Calculated properties

α-quartz beryllium fluoride, lithium replacing beryllium, 11.1% Li-doped by r²SCANh -> calculated maximum gap around the Fermi energy 8.839 eV, calculated gap between the highest occupied and lowest unoccupied levels 0.403 eV, total spin magnetic moment of the cell 1 μ_B, maximum spin magnetic moment on a single atom 0.266 μ_B
SnSi4C5 [P3m1], nitrogen replacing carbon (site 4 of 5), 20% N-doped by RPBE -> calculated maximum gap around the Fermi energy 0.379 eV, calculated gap between the highest occupied and lowest unoccupied levels 0.000 eV
Ga3InSe4, mercury replacing indium in a sheet, 1/4 substitution by DFT-HSE06 -> calculated maximum gap around the Fermi energy 1.587 eV, calculated gap between the highest occupied and lowest unoccupied levels 0.595 eV, total spin magnetic moment of the cell 1 μ_B, maximum spin magnetic moment on a single atom 0.112 μ_B
ZrHfSi2O8 [P-4m2] by revPBE -> calculated maximum gap around the Fermi energy 3.342 eV, calculated gap between the highest occupied and lowest unoccupied levels 3.342 eV
GeSiN2O [Cc], neutral Si-on-Ge antisite, 30-atom cell by DFT-r2SCAN -> calculated maximum gap around the Fermi energy 4.606 eV, calculated gap between the highest occupied and lowest unoccupied levels 4.606 eV
CaSr2O3 [P-3m1], biaxially strained by -2.4% in the (0001) plane ({111} in cubic notation) by DFT-PBEsol -> calculated maximum gap around the Fermi energy 3.215 eV, calculated gap between the highest occupied and lowest unoccupied levels 3.215 eV
sulvanite copper niobium sulfide, neutral antisite copper on the niobium sublattice, 32 atoms/cell by DFT-PBE -> calculated maximum gap around the Fermi energy 1.191 eV, calculated gap between the highest occupied and lowest unoccupied levels 0.000 eV
α-quartz germanium dioxide by DFT-PBE -> calculated maximum gap around the Fermi energy 3.407 eV, calculated gap between the highest occupied and lowest unoccupied levels 3.407 eV [measured: band gap = 6.6 eV (hexagonal, quartz type)]
AgKBr2 [P-3m1] by PBE0 -> calculated maximum gap around the Fermi energy 4.401 eV, calculated gap between the highest occupied and lowest unoccupied levels 4.401 eV
SnSi5C6 [P31m] by AM05 -> calculated maximum gap around the Fermi energy 2.313 eV, calculated gap between the highest occupied and lowest unoccupied levels 2.313 eV
chalcopyrite copper gallium sulfide, neutral copper self-interstitial, 32 atoms/cell by vdW-DF-C09 (remark: doubtful) -> calculated maximum gap around the Fermi energy 0.749 eV [measured: undoped CuGaS2 (chalcopyrite, I-42d): band gap = 2.5 eV]
Sn4S5Se3 [R3m] by HSE06+D3(BJ) -> calculated maximum gap around the Fermi energy 1.402 eV, calculated gap between the highest occupied and lowest unoccupied levels 1.402 eV [measured: SnS1.25Se0.75 (alloy, P-3m1): optical gap = 1.71 eV (300 K, piezoreflectance)]
GaInN2 [P-4m2], -0.5% biaxial strain in the (001) plane, indexed on the ordered cell by PBEsol0 -> calculated maximum gap around the Fermi energy 2.029 eV, calculated gap between the highest occupied and lowest unoccupied levels 2.029 eV [measured: In0.5Ga0.5N (alloy, wurtzite, P63mc): band gap = 1.75 eV (film, 295 K, optical absorption)]
Cd3Na2S4 [P-43m], platinum replacing sodium (site 2 of 2), 1/8 substitution by DFT-PBE -> calculated maximum gap around the Fermi energy 0.468 eV, calculated gap between the highest occupied and lowest unoccupied levels 0.000 eV
HgCd3STe3 [P3m1] by rSCAN -> calculated maximum gap around the Fermi energy 0.205 eV, calculated gap between the highest occupied and lowest unoccupied levels 0.205 eV
calcite-type AlBO3 [R-3c] by DFT-PBEsol -> calculated maximum gap around the Fermi energy 5.742 eV, calculated gap between the highest occupied and lowest unoccupied levels 5.742 eV